At the r2SCAN+rVV10 level, diberyllium carbide [Fm-3m] (remark: without LO-TO splitting) shows a highest zone-center phonon frequency of 713 cm-1.
According to HSE06, rhombohedral LaAlO3 [R-3c] (remark: without LO-TO splitting) has a highest zone-center phonon frequency of 770 cm-1.
According to PBE+U, ZrVF6 [Fm-3m] (remark: without LO-TO splitting) has a highest zone-center phonon frequency of 611 cm-1.
According to r2SCAN+D4, BOF [Pmn21] (remark: without LO-TO splitting) has a highest zone-center phonon frequency of 1367 cm-1.
According to r2SCAN, B1 Ba2 C3 N3 [Cm] (remark: without LO-TO splitting) has a highest zone-center phonon frequency of 2121 cm-1.
According to r2SCAN, Al3 C4 Li3 N8 O2 [P-3m1] (remark: without LO-TO splitting) has a highest zone-center phonon frequency of 2355 cm-1.
In the lab, WSeS (Janus 2H-type monolayer, P3m1) shows a highest zone-centre phonon of 423 cm⁻¹ (monolayer, 10 K, Raman). At the r2SCAN+rVV10 level, tungsten sulfide selenide [R3m] (remark: without LO-TO splitting) shows a highest zone-center phonon frequency of 426 cm-1.
At the r2SCAN+rVV10 level, C4 N3 Ni1 [Fmmm] (remark: without LO-TO splitting) shows a highest zone-center phonon frequency of 2293 cm-1.
According to r2SCAN, Hf1 O4 Ra2 [I4/mmm] (remark: without LO-TO splitting) has a highest zone-center phonon frequency of 527 cm-1.
At the r2SCAN level, Ca1 F6 Sr2 [Immm] (remark: without LO-TO splitting) shows a highest zone-center phonon frequency of 352 cm-1.
According to r2SCAN, Ba1 Cu2 Se2 [Pnma] (remark: without LO-TO splitting) has a highest zone-center phonon frequency of 196 cm-1.
According to r2SCAN, Ac2 Mg1 O6 Si1 [Fm-3m] (remark: without LO-TO splitting) has a highest zone-center phonon frequency of 743 cm-1.
According to r2SCAN, O4 Rb2 Sr1 [I-42d] (remark: without LO-TO splitting) has a highest zone-center phonon frequency of 829 cm-1.
At the r2SCAN level, SrB4O7 [C2] (remark: without LO-TO splitting) shows a highest zone-center phonon frequency of 1226 cm-1.
According to r2SCAN+D4, PNH2Br3 [P-1] (remark: without LO-TO splitting) has a highest zone-center phonon frequency of 3450 cm-1.
According to r2SCAN+D4, As1 Cl2 F6 Sb1 [Pmmn] (remark: without LO-TO splitting) has a highest zone-center phonon frequency of 669 cm-1.
According to r2SCAN+rVV10, AsSeI [P3m1] (remark: without LO-TO splitting) has a highest zone-center phonon frequency of 238 cm-1.
According to r2SCAN+rVV10, C-type aluminium metaphosphate (remark: without LO-TO splitting) has a highest zone-center phonon frequency of 1358 cm-1.
According to r2SCAN+rVV10, cesium triiodogermanate [R3m] (remark: without LO-TO splitting) has a highest zone-center phonon frequency of 134 cm-1.
According to r2SCAN, NaC4N3 [P-1] (remark: without LO-TO splitting) has a highest zone-center phonon frequency of 2303 cm-1.
At the r2SCAN level, double perovskite Sr2LuTaO6 (remark: without LO-TO splitting) shows a highest zone-center phonon frequency of 812 cm-1.
According to PBEsol+U, LiMnVCl6 [P312] (remark: relaxed again to a c axis 8% longer than its try's; without LO-TO splitting) has a highest zone-center phonon frequency of 336 cm-1.
At the r2SCAN level, S4 Si1 Sr2 [Ama2] (remark: without LO-TO splitting) shows a highest zone-center phonon frequency of 532 cm-1.
According to PBE+U, Cs2 F6 Mo1 Na1 [Fm-3m] (remark: without LO-TO splitting) has a highest zone-center phonon frequency of 475 cm-1.
At the r2SCAN level, Ba1 La2 O8 Th2 [R-3m] (remark: without LO-TO splitting) shows a highest zone-center phonon frequency of 547 cm-1.
According to PBE+U, Cs1 Ni1 O2 [C2/m] (remark: without LO-TO splitting) has a highest zone-center phonon frequency of 655 cm-1.
According to r2SCAN+D4, Br5 Ga1 Ge1 [P-1] (remark: without LO-TO splitting) has a highest zone-center phonon frequency of 306 cm-1.
According to r2SCAN+rVV10, Au1 Br1 I2 [P-1] (remark: without LO-TO splitting) has a highest zone-center phonon frequency of 210 cm-1.
According to PBE+U+D3, Cl3 In1 V1 [P63/mmc] (remark: without LO-TO splitting) has a highest zone-center phonon frequency of 310 cm-1.
At the HSE06 level, Bi1 Cd1 Cl1 O2 [P21/m] (remark: without LO-TO splitting) shows a highest zone-center phonon frequency of 575 cm-1.
At the r2SCAN level, double perovskite Ba2LuNbO6 (remark: without LO-TO splitting) shows a highest zone-center phonon frequency of 805 cm-1.
According to r2SCAN, magnesium metaborate [Ama2] (remark: without LO-TO splitting) has a highest zone-center phonon frequency of 1176 cm-1.